Calculated properties

Li2SrCaAs2 (P-3m1) by PBEsol → V/N 21.5 Å^3/atom
PtCu (Pmma, orthorhombic) by HSE12 → V/N 13.6 Å^3/atom
AuPt2Sn (P4/mmm, tetragonal) by HSE06 → V/N 16.9 Å^3/atom
W6MoRh (Cmmm, orthorhombic) by r²SCAN+SOC → V/N 15.6 Å^3/atom
Zn6In2N (Fm-3m, cubic) by PET-OMat-S (machine-learned potential) → V/N 16.5 Å^3/atom
YScGe2O7 (C2, monoclinic) by SevenNet-l3i5 (machine-learned potential) → V/N 13.5 Å^3/atom
YHfZr2 (P4/mmm) by PET-OMat-S (machine-learned potential) → V/N 24.7 Å^3/atom
Ba2Sr3Pd (Immm, orthorhombic) by PBEsol → V/N 47.3 Å^3/atom
rock-salt TaC (Fm-3m), -0.8% biaxial strain in the (110) plane by r²SCAN → V/N 11.0 Å^3/atom [expt.: unstrained TaC (Fm-3m): volume 11.04 Å³/atom (diffraction)]
HgCd3S2Se2 (R3m, rhombohedral) by PET-OMAD-S (machine-learned potential) → V/N 26.5 Å^3/atom
NbWCN (Pm) by PBEsol → V/N 10.5 Å^3/atom
Cu2CdHfS2Se2 (Fmm2, orthorhombic) by PBEsol → V/N 22.0 Å^3/atom
TiP-type HfP by LDA → V/N 17.2 Å^3/atom
BaPd2Ag4 (I4/mmm, tetragonal) by r²SCAN → V/N 20.0 Å^3/atom
KTlI2 (R3m, rhombohedral), uniaxially strained by +3% along [11-20] by HSE06 → V/N 46.1 Å^3/atom
Au3PS4 (P-43m) by r²SCAN → V/N 21.1 Å^3/atom
Mn2CoIn (F-43m, cubic) by AM05 (remark: not the ground state) → V/N 13.9 Å^3/atom
La4N2S3 (C2/c, monoclinic) by PET-MAD-S 1.6 (machine-learned potential) → V/N 23.7 Å^3/atom
Ir2InGa (P4/mmm, tetragonal) by PBEsol → V/N 15.1 Å^3/atom
Ta5V (Cmmm, orthorhombic), +2.25% equibiaxial strain in (010) by PBEsol → V/N 17.3 Å^3/atom
Ca2Pt2Ga (C2/m, monoclinic) by r²SCAN → V/N 21.1 Å^3/atom
Al2PAs (Pmc21), +1% uniaxial strain along [100] by GFN1-xTB (tight binding) → V/N 21.5 Å^3/atom
KLi2P (R3m) by BLYP → V/N 25.0 Å^3/atom
Mo2IrRh (I4/mmm) by LDA → V/N 14.2 Å^3/atom